TPSS predicts that LiTi2Te4 (lithium titanium telluride) (#227) has a maximum local spin moment of 0.479 μ_B. PET-OMat-S (machine-learned potential) predicts that the La-Y compound LaY (#166) has a lowest zone-center optical phonon frequency (negative if imaginary) of 60.33 1/cm. GGA-PBE predicts that ordered Si0.25Ge0.75O2 (#5) (-0.8% biaxial strain in the (010) plane) has a longest Si bond length in the first coordination shell of 1.635 Å and an ε_zz (z normal to the (010) plane) of 0.363 %. Measurements on PbTiO3 (P4mm) find a volume of 12.66 Å³/atom (90 K, diffraction). GGA-PBE predicts that cubic perovskite lead titanate (started as Pmmm) has a V/N of 12.5 A^3/atom. GGA-PBEsol predicts that ScNbO4 (scandium niobate) (#115) (at 12 GPa) has a V/N of 9.8 A^3/atom. GGA-PBEsol predicts that HfMoN2 (hafnium molybdenum nitride) (#59) has a mass density of 11.94 g cm⁻³, a ⟨d_NN⟩ of 2.177 Å, a lattice constant a of 2.981 Å, a b-axis lattice constant of 5.522 Å, a c lattice constant of 5.110 Å and an avg. NN distance at the Mo site (6 neighbors) of 2.163 Å. DFT-LDA predicts that Pd3Bi2AlBr2 (palladium bismuth aluminum bromide) (#119) has a near-Fermi-level density of states (DOS, window half-width ≈ 0.2 eV) of 0.311 states/eV per atom. GGA-PBEsol predicts that CuPt-ordered InP0.5As0.5 has a V/N of 26.7 A^3/atom. GGA-PBE gives FeSrCO2 (#123) (+0.75% uniaxial strain along [001]) a mean strain normal to the load axis of -0.151 %. GGA-PBEsol predicts that a sheet of WS2 (tungsten disulfide) (-0.5% biaxial strain in its plane) (remark: doubtful) has an electron effective mass m* of 0.67 m_0. PET-OMat-S (machine-learned potential) gives ordered InP0.5Sb0.5 (#156) a G_VRH of 20.49 GPa, a Young's modulus (Voigt–Reuss–Hill average) of 53.17 GPa, a C11 of 72.61 GPa, a C12 of 33.16 GPa, a C13 of 22.34 GPa and a C33 of 94.12 GPa. PET-MAD-S 1.6 (machine-learned potential) gives Al3In3N5P (#156) (+0.75% biaxial strain in the (0001) plane) an E_strain of 1.360 meV per atom and a ⟨σ_∥⟩ (tension positive) of 1.928 GPa. DFT-LDA gives the Nb-Mn-Co-Tl compound NbMnCoTl (#216) (remark: not the ground state) a total magnetic moment per atom of 0.00 μB/atom. AM05 predicts that L12 Cu3Au (+2% uniaxial strain along [001]) (remark: without LO-TO splitting) has a top zone-centre optical mode of 252 1/cm. In the lab, unstrained Cs2PdF6 (Fm-3m) shows a volume of 20.25 Å³/atom (diffraction). WC predicts that Cs2PdF6 (cesium palladium fluoride) (#225) (+1% uniaxial strain along [111]) has a V/N of 18.9 A^3/atom. MACE-MPA-0 (machine-learned potential) predicts that the Mg-Li-Sc-In compound Mg2LiSc3In2 (#115) has a heat of formation of -0.27 eV/atom. GGA-PBEsol predicts that Pr2ZnTiO6 (praseodymium zinc titanium oxide) (#225) has a heat of formation of -2.81 eV/atom. DFT-LDA predicts that ordered ZrS1.5Se0.5 (#156) has a bulk modulus K of 43 GPa. GGA-PBEsol gives ordered GaP0.5As0.5 (#166) a basal-plane ρλ of 8.294 10⁻¹⁶ Ω m² and a c-axis resistivity–mean free path product of 8.493 10⁻¹⁶ Ω m². LAK predicts that TaNbCN (P63mc) (+0.8% biaxial strain in the (0001) plane) has a calculated band gap of 0.00 eV. PET-OMat-S (machine-learned potential) predicts that the Au-Ag compound AuAg3 (#65) has a lowest zone-center optical phonon frequency (negative if imaginary) of 62.30 1/cm. SevenNet-0 (machine-learned potential) predicts that CuAu-ordered GaSb0.5As0.5 (#115) has a bulk modulus K of 46 GPa. Measurements on unstrained BeSe (F-43m) find a band gap of 4.2 eV. rVV10 predicts that wurtzite beryllium selenide (+3% biaxial strain in the (0001) plane) has a calculated band gap of 3.19 eV. Measurements on unstrained NiAs2 (β, rammelsbergite, marcasite type, Pnnm) find a band gap of 0.05 eV (ceramic, approximate thermal gap from 400-500 K data, sintered sample, resistivity versus temperature). GGA-PBE gives rammelsbergite (nickel diarsenide) (#58) (+0.8% biaxial strain in the (001) plane) a calculated band gap of 0.00 eV.